Computed values

With GFN1-xTB (tight binding), we obtain for B₃P₂As (I4̄m2) a cell volume per atom of 12 Å³/atom. Calculations on Hg₃SSe₂ (P3̄m1) (constrained to the Cd₃SSe₂ lattice) with DFT-LDA (remark: doubtful) yield a density of states N(E) averaged over approximately EF ± 0.2 eV of 0.437 states/eV per atom. Calculations on Os₂B₃C (Pmn2₁) (at 12 GPa) with DFT-LDA yield a density of states N(E) averaged over approximately EF ± 0.4 eV of 0.363 states/eV per atom. In the lab, TaC (Fm-3m) shows a formation enthalpy of -146.5 kJ/mol (298 K). With r²SCAN+rVV10, we obtain for TaC (P63/mmc) (started as NiAs type) an E_form of -0.4 eV per atom. With r2SCAN meta-GGA, we obtain for Pb₃Zr₂TiO₉ (lead zirconium titanium oxide) (Pm) (remark: doubtful) a conduction-band effective mass of 0.60 m_e. Calculations on HfSiC₂ (R3m) with GGA-PBE yield a calculated Eg (direct) of 1.282 eV. Calculations on Ge5SiN8 (Pm) with MACE-MPA-0 (machine-learned potential) yield a cell volume per atom of 12 Å³/atom. With MS2, we obtain for B2 CoAl (Pm3̄m) a density of states N(E) averaged over approximately EF ± 0.2 eV of 0.324 states/eV per atom and an average band velocity magnitude at EF of 3.018 10⁵ m/s. Experimentally, Ag2CO3 (P21/m) has a volume of 12.57 Å³/atom (diffraction). With PET-OMat-S (machine-learned potential), we obtain for Ag₂CO₃ (C2/c) a cell volume per atom of 15 Å³/atom. Measurements on HgTe (F-43m) find a density of 8.17 g/cm³. With GGA-PBEsol, we obtain for NaCl-type HgTe a calculated density of 10.07 g cm⁻³, a mean nearest-neighbour distance of 3.002 Å, a unit-cell edge length a of 6.005 Å and an average Hg-site bond length (6 nearest neighbors) of 3.002 Å. Calculations on Au₄Ag intermetallic (C2/m) (ε_[010] = +1.5%, uniaxial) with PET-OMAD-S (machine-learned potential) yield a cell volume per atom of 17 Å³/atom. With GGA-PBEsol, we obtain for In₆P₅As (C222) (+2% (001) biaxial strain) a d_max from In to its first coordination shell of 2.627 Å and a relative change in the (001) interplanar spacing of -2.280 %. With DFT-LDA, we obtain for Al₂AsSb (R3m) an E_form of -0.3 eV per atom. Calculations on SrSnO₂ (strontium tin oxide) (P2₁/m) (shear strain of +0.75% between the [001] and [010] directions) with PET-OMAD-S (machine-learned potential) yield a strain-induced change in total energy of 0.114 meV/atom and a shearing stress of 0.228 GPa. As measured, YNbO4 (C2/c) has a volume of 12.36 Å³/atom (diffraction). With GGA-PBEsol, we obtain for YNbO₄ (yttrium niobium oxide) (P2/c) a cell volume per atom of 12 Å³/atom. As measured, Cu (Fm-3m) has a volume of 11.60 Å³/atom (diffraction). Calculations on Cu (Fm-3m) with AM05 yield a cell volume per atom of 11 Å³/atom.